Compound  Symmetry  Method  Result  measured
rhombohedral NiMnF6  #148  hybrid DFT (HSE06)  theoretical least direct gap 4.51 eV; density 3.86 g/cm³; energy above competing phases -74 meV/atom  -
tetragonal gallium orthovanadate (GaVO4)  #82  hybrid DFT (HSE06)  theoretical least direct gap 5.25 eV; theoretical band gap with spin-orbit coupling 4.98 eV  -
RaNb8O14  Pbam  DFT (r2SCAN)  theoretical least direct gap 0.30 eV  -
rhombohedral YAsO3  #160  DFT (r2SCAN)  theoretical least direct gap 4.84 eV  -
monoclinic ScSbS3  #11  hybrid DFT (HSE06)  theoretical least direct gap 2.06 eV; theoretical band gap with spin-orbit coupling 1.78 eV  -
orthorhombic K2CuP  #63  hybrid DFT (HSE06)  theoretical least direct gap 2.01 eV  -
Sc2IrO6  P42/mnm  DFT (r2SCAN)  theoretical least direct gap 0.40 eV  -
monoclinic Zn4(P2S6)3  #12  HSE06+D3  theoretical least direct gap 2.82 eV; density 2.82 g/cm³; energy above competing phases -4 meV/atom  -
monoclinic InGa3O6  #8  hybrid DFT (HSE06)  theoretical least direct gap 3.62 eV; theoretical band gap with spin-orbit coupling 3.36 eV; density 5.93 g/cm³; energy above competing phases 94 meV/atom  (In0.25Ga0.75)2O3 (alloy): band gap = 4.55 eV (film); In0.5Ga1.5O3 (alloy, monoclinic beta-Ga2O3 type (dominant), C2/m): band gap = 4.55 eV (film)
monoclinic Cu2CdSnTe2Se2  #5  hybrid DFT (HSE06)  theoretical least direct gap 0.70 eV; theoretical band gap with spin-orbit coupling 0.55 eV  -
tetragonal InSn2I5  #140  hybrid DFT (HSE06)  theoretical least direct gap 1.99 eV  -
Rh2O3(II)-type diindium trioxide  -  DFT (r2SCAN)  theoretical least direct gap 1.58 eV  In2O3 (cubic, Ia-3): band gap = 2.8 eV (direct)